Calculated properties

CaIrAl (Cmcm) | linear response in r2SCAN | electron-phonon coupling λ: 0.38
tetragonal SrMg$_{2}$Ga$_{2}$ (I4/mmm) | PBEsol | density: 3.89 g/cm³ | states at Fermi level: 0.46 per eV per atom
tetragonal CeSbN (P4/nmm) | PBEsol | log10 of the Kondo temperature in K: 4.3 | share of the time for which Ce's 4f shell is empty, in the Kondo model: 48 % | mean strength of the 4f shell's mixing over the 3 eV below the Fermi level: 412 meV
monoclinic Na$_{2}$TiO$_{3}$ (C2/m) | r²SCAN | formation energy: -2.65 eV per atom [experiment: Na2TiO3 (cubic, Fm-3m): formation enthalpy = -1552.7 kJ/mol (298 K)]
trigonal CuAsCl (P-3m1) | r²SCAN | net magnetic moment: 0.00 μB per atom
rhombohedral Pa$_{4}$N$_{6}$S (R-3m) | r²SCAN | static dielectric constant: 34.0
monoclinic K$_{3}$ScCl$_{6}$ (P2$_{1}$/c) | HSE06 | theoretical band gap: 5.55 eV
orthorhombic LiMg$_{3}$SiAs (Pmm2) | r²SCAN | mean electron effective mass: 0.29 electron masses
rhombohedral LaAlH$_{6}$ (R-3m) | the static χ⁽²⁾, static, by perturbation theory | largest static d for like polarisations: 0.00 pm/V | powder-averaged static d: 0.00 pm/V
cubic CsAlO$_{2}$ (Fd-3m) | r²SCAN | volume: 16.8 Å³ per atom [experiment: volume = 16.60 Å³/atom (diffraction)]
orthorhombic ScHICl (Cmc2$_{1}$) | HSE06 with spin-orbit coupling | spin splitting at the conduction edge in HSE06: 10 meV | band gap with spin-orbit coupling in HSE06: 3.08 eV | spin splitting at the valence edge in HSE06: 2 meV | Rashba coefficient of the valence edge in HSE06: 0.12 eV Å | excess of the least direct gap over the band gap with spin-orbit coupling in HSE06: 0.16 eV | valley splitting of the valence edge in HSE06: 0.000 meV
tetragonal SrCaCu$_{4}$O$_{4}$ (I-4m2) | r2SCAN, averaged at 300 K | mean hole mass: 2.48 mₑ